Simulation summary

rhombohedral ordered In0.2Ga0.6Al0.2P (space group R3m) by PET-OMat-S (machine-learned potential) => volume 21.9 Å³ per atom
cubic PbSrSn2O6 (space group Fm-3m) by PBEsol => volume 13.5 Å³ per atom
cubic LaZn (space group Pm-3m) by PBE+rVV10L => volume 26.1 Å³ per atom; vs experiment: volume = 26.37 Å³/atom (diffraction)
orthorhombic ordered Sn0.5Si0.5O2 (space group F222), biaxially strained by -1% in the (001) plane by PBE+D3(BJ) => volume 17.1 Å³ per atom
monoclinic ordered Hf0.4Ti0.6N (space group C2/m), [001] axis strained uniaxially by +1.5% by r2SCAN => volume 10.5 Å³ per atom
orthorhombic ScFe2Co2Ge2 (space group Pnnm) by PBE => volume 13.7 Å³ per atom
rhombohedral Hf3MoC4 (space group R-3m), biaxially strained by +1.5% in the (0001) plane by PET-MAD-S 1.6 (machine-learned potential) => volume 12.1 Å³ per atom
monoclinic ordered YSc0.5In0.5N2 (space group C2/m), biaxially strained by +2% in the (100) plane by PBE => volume 13.9 Å³ per atom
orthorhombic ordered Ba0.5Sr0.5ZrO3 (space group Cmcm), biaxially strained by -0.8% in the (001) plane by MACE-MPA-0 (machine-learned potential) => volume 14.8 Å³ per atom
monoclinic Ni3Au2Ag3Sn4 (space group P2/m) by PBE => volume 18.3 Å³ per atom
rhombohedral ordered PbS0.75Se0.25 (space group R-3m), biaxially strained by -3% in the (0001) plane by PET-OMat-S (machine-learned potential) => volume 27.0 Å³ per atom
orthorhombic ordered GaP0.75As0.25 (space group Amm2), [100] axis strained uniaxially by +0.75% by PBEsol => volume 20.8 Å³ per atom
rhombohedral Na4AsF (space group R-3m) by PBE => volume 21.1 Å³ per atom
monoclinic ordered Ga0.875Al0.125P0.75Sb0.25 (space group Pm) by GFN1-xTB (tight binding) => volume 23.6 Å³ per atom
2H-WS2 by rev-vdW-DF2 => volume 18.0 Å³ per atom; vs experiment: volume = 17.68 Å³/atom (diffraction)
Sn4PbGe5 (space group R3m) by r2SCAN => volume 29.5 Å³ per atom
C15 LuNi2, [001] axis strained uniaxially by +1.6% by PET-OMAD-S (machine-learned potential) => volume 14.3 Å³ per atom; vs experiment: unstrained LuNi2 (Fd-3m): volume = 14.69 Å³/atom (diffraction)
tetragonal GeBiSbTe4 (space group I-4m2) by PW91 => volume 34.4 Å³ per atom
hexagonal NbMoTe4 (space group P-6m2), [11-20] axis strained uniaxially by -3% by rVV10 => volume 27.0 Å³ per atom
collinsite (Ca2MgH4P2O10), biaxially strained by +2% in the (001) plane by MACE-MPA-0 (machine-learned potential) => volume 10.5 Å³ per atom; vs experiment: unstrained Ca2MgH4P2O10 (P-1): volume = 9.77 Å³/atom (diffraction)
rhombohedral ordered Sn0.3Si0.7 (space group R3m) by PET-OMat-S (machine-learned potential) => volume 24.7 Å³ per atom
cubic MgCu2 (space group Fd-3m), external pressure of 10 GPa by EAM (force field) => volume 14.1 Å³ per atom; vs experiment: MgCu2 (Fd-3m) at ambient pressure: volume = 14.42 Å³/atom (diffraction)
monoclinic ZrPtSe4 (space group P2/c), biaxially strained by -1% in the (100) plane by PBE+D3(BJ) => volume 22.3 Å³ per atom
tetragonal Ba2TiTaO6 (space group P4/mmm), biaxially strained by -3% in the (110) plane by MACE-MPA-0 (machine-learned potential) => volume 13.3 Å³ per atom
cubic ordered KTa0.5Nb0.5O3 (space group Fm-3m) by SevenNet-l3i5 (machine-learned potential) => volume 13.2 Å³ per atom
InB5N4P2 (space group P3m1) by PBE+D3(BJ) => volume 11.3 Å³ per atom
monoclinic RhCo2 (space group C2/m), [010] axis strained uniaxially by -1% by PET-OMat-S (machine-learned potential) => volume 12.0 Å³ per atom
trigonal SnPtS4 (space group P3m1) by PBE+rVV10L => volume 21.7 Å³ per atom
cubic GePb7 (space group P-43m) by r2SCAN => volume 39.3 Å³ per atom
monoclinic ordered CuGaS1.5Se0.5 (space group C2) by PET-OMAD-S+D3(BJ) (machine-learned potential) => volume 18.4 Å³ per atom
orthorhombic MoAg (space group Cmmm), biaxially strained by +2% in the (100) plane by MACE-MPA-0 (machine-learned potential) => volume 16.7 Å³ per atom
hexagonal SnBi (space group P63/mmc) by PET-OMat-S (machine-learned potential) => volume 33.6 Å³ per atom